Computed values

1. orthorhombic SnGe2N4 [#74]: rev-vdW-DF2 me* 0.15 m_0
2. monoclinic Tl3TeBr [#12]: GW (G0W0 from HSE06) calculated minimum direct band gap 1.456 eV
3. monoclinic Li2Al2SeS3 [#5]: PBEsol (remark: without LO-TO splitting) top zone-centre optical mode 430 1/cm
4. orthorhombic InSe [#58]: LDA (remark: doubtful: it includes the strain energy of another functional's geometry) formation energy per atom -0.45 eV per atom; vs experimental value: InSe (phase not stated): formation enthalpy = -120 kJ/mol
5. Na2ZnSiS2Se2 [Fmm2], -1.2% biaxial strain in the (010) plane: GLLB-SC calculated minimum direct band gap 2.985 eV
6. tetragonal GaB2N2P [#119]: LDA orientationally averaged effective hole mass (harmonic average) 0.335 m_0
7. MgTi2Ir3 [P4/mmm]: PBEsol volume per atom 14.8 Å³ per atom
8. rhombohedral Na2MgSnBr6 [#146]: revM11 calculated band gap 8.54 eV
9. LaAu2B2C [I4/mmm]: vdW-DF3-opt1 calculated band gap 0.00 eV
10. Li2CdSiSe2Te2 [C2]: SevenNet-0 (machine-learned potential) volume per atom 27.5 Å³ per atom
11. hexagonal Au3Al [#187]: WC density of states within about 0.2 eV of the Fermi energy 0.193 states/eV per atom, mean Fermi velocity ⟨vF⟩ 9.427 10⁵ m/s
12. hexagonal VCrIr3Mn3 [#187]: SevenNet-l3i5 (machine-learned potential) (remark: without LO-TO splitting) top zone-centre optical mode 319 1/cm
13. trigonal CaMg2Sb2 [#164], +1% strain applied along the [11-20] axis: PET-OMat-S (machine-learned potential) volume per atom 29.0 Å³ per atom; vs experimental value: unstrained CaMg2Sb2 (P-3m1): volume = 28.51 Å³/atom (diffraction)
14. TaAuAg [P4/nmm]: HSE06 calculated band gap 0.00 eV
15. orthorhombic MgLa2 [#63], biaxially strained by +1% in the (001) plane, cell otherwise fixed: r2SCAN+D3(BJ) density of states within about 0.2 eV of the Fermi energy 1.115 states/eV per atom
16. Sr2LuAgF8 [I4/mmm]: PET-MAD-S 1.6+D3(BJ) (machine-learned potential) lowest q = 0 optical phonon frequency ν_opt (minus sign if imaginary) 92.71 1/cm
17. trigonal Ta3NbTi2C6 [#156]: PBEsol elastic stiffness coefficient c33 563.0 GPa, elastic stiffness coefficient c44 249.2 GPa, ν_VRH 0.206, polycrystalline longitudinal sound velocity 7.666 km/s, transverse acoustic velocity vT in polycrystalline form 4.664 km/s, θD from elastic constants 697.7 K
18. Cd5BeS4Se2 [Pmm2]: LDA orientationally averaged effective hole mass (harmonic average) 0.274 m_0
19. rhombohedral GaAl6N3As4 [#160]: PET-MAD-S 1.6 (machine-learned potential) elastic stiffness coefficient c44 46.07 GPa, ν_VRH 0.284, estimated Vickers hardness (empirical correlation) 7.347 GPa, polycrystalline longitudinal sound velocity 6.381 km/s, transverse acoustic velocity vT in polycrystalline form 3.503 km/s, θD from elastic constants 450.8 K
20. triclinic PdGe2TeS4Se [#1]: PBEsol+DMFT largest screened d-shell local moment in the paramagnetic phase 0.035 Bohr magnetons, largest instantaneous d-shell moment m_inst 0.954 Bohr magnetons
21. tetragonal Sc4Zr2In2ON [#139]: PBEsol volume per atom 17.3 Å³ per atom
22. rhombohedral Zn5Sn3Se8 [#166]: r2SCAN calculated band gap 0.00 eV
23. tetragonal Au3In [#123]: HSE06 density of states within about 0.2 eV of the Fermi energy 0.317 states/eV per atom, mean Fermi velocity ⟨vF⟩ 11.64 10⁵ m/s
24. cubic Ni7Ge [#225]: PBEsol lowest q = 0 optical phonon frequency ν_opt (minus sign if imaginary) 123.3 1/cm